KScBr4 (space group Cmmm), (010) surface, 10.6 Å film | DFT-PBEsol | electron affinity (EA): 4.09 eV
Bi1 Sb1 Te3 (space group R3m, No. 160), sheet, 1 layer thick | r²SCAN+D3(BJ) (remark: doubtful) | electron affinity (EA): 4.20 eV
cubic ZnS, (110) surface, 3.8-Å-thick slab | rev-vdW-DF2 | electron affinity (EA): 3.54 eV; vs expt.: electron affinity 3.8 eV ((110) face, photoemission ionisation energy minus band gap)
In2 O3 (space group C2/m, No. 12), (100) surface, 11.6-Å-thick slab | DFT-PBE | electron affinity (EA): 5.52 eV; vs expt.: In2 O3 (Ia-3): electron affinity 4.5 eV
lautite (CuAsS) (space group Pnma, No. 62), (100) surface, 11.3-Å-thick slab | r²SCAN+SOC | electron affinity (EA): 4.13 eV
Mo3 Se5 Te1 (space group Cm, No. 8), sheet, 1 layer thick | optB86b-vdW (remark: doubtful) | electron affinity (EA): 3.86 eV
orthorhombic GeS (space group Pnma), sheet, 3 layers | DFT (LDA) | electron affinity (EA): 3.72 eV; vs expt.: GeS (Pnma): electron affinity 4.11 eV (photoemission ionisation energy minus band gap)
Al1 Sb1, (110) surface, 8.7-Å-thick slab | DFT-PBEsol | electron affinity (EA): 4.25 eV; vs expt.: electron affinity 3.6 eV (single crystal, (110) face, 300 K)
In1 N3 Sc1 Y1, (110) film, thickness ≈ 10 Å | DFT-HSE06 | electron affinity (EA): 2.69 eV
pyrite-type ZnSe2, (110) surface, 8.8-Å-thick slab | HSE06@PBE | electron affinity (EA): 3.94 eV
Al1 Ga2 Li3 S3 Se3 (space group Cm, No. 8), (010) surface, 11.0-Å-thick slab | DFT (LDA) | electron affinity (EA): 3.93 eV
monoclinic NaOH, (010) surface, 6.7-Å-thick slab | DFT-r2SCAN | electron affinity (EA): 1.12 eV
GaN, (110) film, about 8 Å thick | HSE06@PBE | electron affinity (EA): 3.71 eV
Ge3 N4, (0001) film, about 8 Å thick, with antimony in place of the outermost nitrogen | DFT (LDA) | electron affinity (EA): 4.65 eV
Ga2AlP3 (space group Imm2), (100) surface, 7.7 Å film | SCAN | electron affinity (EA): 4.24 eV
Cd1 Se5 Zn4 (space group R3m, No. 160), (11-20) surface, 8.1-Å-thick slab | DFT-PBE | electron affinity (EA): 3.74 eV